Calculated properties

compound	symmetry	method	bulk modulus B_0 [GPa]	experiment
BaPt5As	P4/mmm	r2SCAN meta-GGA	139	-
tetragonal La₅AgTe₄ (lanthanum silver telluride)	I4/m, no. 87	r2SCAN meta-GGA	56	-
orthorhombic tantalum monoboride (TaB)	Cmcm, no. 63	r2SCAN+rVV10	305	bulk modulus = 302 GPa (compression measurement)
tetragonal Sc-Ti-Co compound ScTi₂Co₃	P4/mmm, no. 123	r2SCAN meta-GGA	141	-
cubic Sr-Y-Au compound SrY₁₅Au₁₆	Fm3̄m, no. 225	r2SCAN meta-GGA	90	-
orthorhombic zinc silicon nitride (ZnSiN₂)	Pmc2₁, no. 26	r2SCAN meta-GGA	215	-
Zr2TiC3	P-3m1	GGA-PBEsol	243	-
M-type yttrium tantalate	-	r2SCAN meta-GGA	163	-
tetragonal Cr₉CoB₆ (chromium cobalt boride)	I4/m, no. 87	r2SCAN meta-GGA	206	-
Na2ZnSi2O6	Fdd2	r2SCAN meta-GGA	62	-
rhombohedral Ta-Co compound TaCo	R3̄m, no. 166	r2SCAN meta-GGA	201	-
trigonal Ti-Tc-Zn compound Ti₃TcZn₂	P3̄m1, no. 164	r2SCAN meta-GGA	153	-